formula	space group	system	theory	remark	result	experiment
tetragonal Cu2S2Sr	I4/mmm, no. 139	keeping the BaCu2S2 lattice	AM05	-	elastic stiffness c33 108.8 GPa; elastic stiffness c44 9.20 GPa; VRH Poisson's ratio 0.333	-
cubic titanium disulfide	-	under an applied pressure of 8 GPa	GFN1-xTB (tight binding)	-	frequency of the lowest Γ-point optical mode (negative values denote imaginary frequencies) 85.42 cm-1	-
cubic Cd3Cu	Pm-3m, no. 221	-	PBEsol	-	bulk modulus B 82 GPa	-
monoclinic ordered Ge0.5Si0.5O2	P21, no. 4	+0.8% biaxial strain parallel to (001)	PBEsol	doubtful	hole effective mass m_h* harmonically averaged over directions 2.774 m₀	-
rhombohedral Al2GaInO6	R3, no. 146	-	WC	-	electron effective mass 0.29 m₀	-
monoclinic MoReSe4	Cm, no. 8	-	PBE+D3(BJ)	-	density of states within about 0.2 eV of the Fermi energy 0.414 states/eV per atom	-
Au2AsPO8	C2	-	PBEsol	-	calculated direct gap E_g,dir 1.583 eV	-
hcp copper	P63/mmc, no. 194	+1% biaxial strain parallel to (0001)	PBE	-	frequency of the lowest Γ-point optical mode (negative values denote imaginary frequencies) 100.4 cm-1	-
tetragonal NiO4Sc2	I4/mmm, no. 139	-	r²SCAN	-	ΔH_f -2.6 eV/atom	-
trigonal ordered Ga0.5Al0.5N	P3m1, no. 156	under an applied pressure of 5 GPa	PET-OMat-S (machine-learned potential)	-	volume 11 A^3/atom	-
CsCl-type AuZn	-	+1% biaxial strain parallel to (001)	PBE	without LO-TO splitting	highest phonon wavenumber at q = 0 (without LO–TO splitting) 132 cm-1	-
tetragonal GeN4Sn2Zn	I-4, no. 82	-	PBEsol	-	volume 14 A^3/atom	-
monoclinic Hf3O8W	P2/m, no. 10	-	PET-OMat-S (machine-learned potential)	-	volume 13 A^3/atom	-
orthorhombic Li2O2Pd	Immm, no. 71	(100)-plane biaxial strain: +3%, cell clamped out of plane	RPBE	-	frequency of the lowest Γ-point optical mode (negative values denote imaginary frequencies) 168.6 cm-1	-
trigonal S3Se3Te2Zn8	P3m1, no. 156	-	PET-OMat-S (machine-learned potential)	-	volume 24 A^3/atom	-
orthorhombic Al3As2P	Imm2, no. 44	-	GFN1-xTB (tight binding)	-	volume 22 A^3/atom	-
orthorhombic Ba2NbO6Sc	Pmm2, no. 25	-1.2% biaxial strain parallel to (010)	rev-vdW-DF2	-	hole effective mass m_h* harmonically averaged over directions 1.645 m₀	-
ZrMoCN	P3m1	-	WC	-	density of states within about 0.2 eV of the Fermi energy 0.751 states/eV per atom; average v_F 2.874 10⁵ m/s	-
rhombohedral AgNb	R-3m, no. 166	-	r2SCAN+rVV10	-	density of states within about 0.2 eV of the Fermi energy 0.843 states/eV per atom; average v_F 5.885 10⁵ m/s; total-energy difference E − E_Cmmm 50.11 meV atom⁻¹	-
rhombohedral silver indium selenide (AgInSe2)	R-3m, no. 166	-	PBEsol	-	density of states within about 0.2 eV of the Fermi energy 0.361 states/eV per atom; average v_F 4.811 10⁵ m/s	-
hexagonal MoN2Ti	P-6m2, no. 187	-0.8% biaxial strain parallel to (0001)	PBEsol	-	volume 10 A^3/atom	-
3R-tungsten disulfide	-	-	rev-vdW-DF2	-	volume 18 A^3/atom	volume = 17.74 Å³/atom (diffraction)
monoclinic CdMnSeTe	Cm, no. 8	-	PBEsol	-	shortest Te nearest-neighbour distance 2.674 Å; maximum first-shell bond length around tellurium 2.791 Å	-
rhombohedral ordered Cd0.4Zn0.6S	R3m, no. 160	+2.4% biaxial strain parallel to (0001)	PBEsol	-	out-of-plane strain normal to (0001) -1.730 %	-